Task: estimate the LDA result for Ga3Al4N7 (gallium aluminum nitride) [R-3m].
Answer: calculated largest energy gap near the Fermi level 2.490 eV and calculated E_gap (HOMO-LUMO) 2.490 eV

Q: What does HSE06 give for Sr_Ti^{0} in antiferrodistortive O3SrTi (40-atom supercell) (remark: doubtful: the cell isn't fully relaxed)?
A: The calculated largest energy gap near the Fermi level is 2.479 eV, the calculated E_gap (HOMO-LUMO) is 2.479 eV, the M_tot per cell is 2 μB and the maximum atom-resolved spin moment is 0.489 μB.
In the lab, undoped O3SrTi (perovskite, I4/mcm) shows a band gap of 3.26 eV (single crystal, 3 K, optical absorption).

Task: estimate the HSE06 result for RbSSe2Sn [P-1].
Answer: calculated largest energy gap near the Fermi level 2.093 eV and calculated E_gap (HOMO-LUMO) 2.093 eV

Q: What does HSE06 give for a neutral O vacancy (site 2 of 4) in MgZrSi2O7 [C2] (33-atom cell)?
A: The calculated largest energy gap near the Fermi level is 3.573 eV and the calculated E_gap (HOMO-LUMO) is 3.573 eV.